Simulation summary

r²SCAN+rVV10 gives Nb$_{3}$SiTe$_{6}$ (space group Pnma) a volume of 26.1 Å³ per atom. In the lab, it shows a volume of 25.47 Å³/atom (diffraction).

r²SCAN+rVV10 gives cubic AcH$_{2}$ (111) grown on cubic LiCl (100) (remark: this method failed a lab check: work of separation) a work of separation of 0.518 J/m².

r²SCAN+rVV10 with HSE06 band edges predicts that tetragonal ZnP$_{2}$ (001) on an A-type Nd$_{2}$O$_{3}$ (01$\bar{1}$1) substrate (remark: 4f levels left out) has a valence offset (film less substrate) of 1.69 eV and a conduction offset (film less substrate) of -1.45 eV.

r²SCAN+rVV10 gives I41/amd ScVO4(100) on I41/amd HfSiO4(100) a work of separation of 2.07 J/m², a shortest distance across of 2.10 Å and an interface dipole of -0.175 eV.

r²SCAN predicts that Ir$_{2}$Si on Si (110) has an interface energy of -0.158 J/m².

r²SCAN+rVV10 gives Fm-3m LiBr(100) on Ibam SiS2(010), fit 2 a work of separation of 0.285 J/m², a shortest distance across of 2.75 Å and an interface dipole of 0.611 eV.

r²SCAN+rVV10 with HSE06 band edges predicts that R-3c Al2O3(0001) on R-3c AlF3(0001), fit 2 has a valence offset (film less substrate) of 3.19 eV and a conduction offset (film less substrate) of 0.643 eV.

r²SCAN+rVV10 gives tetragonal Ca$_{4}$As$_{2}$O (001) grown on anti-Ruddlesden-Popper Ca$_{4}$P$_{2}$O (001) a work of separation of 1.55 J/m², a shortest distance across of 2.88 Å and an interface dipole of 0.221 eV.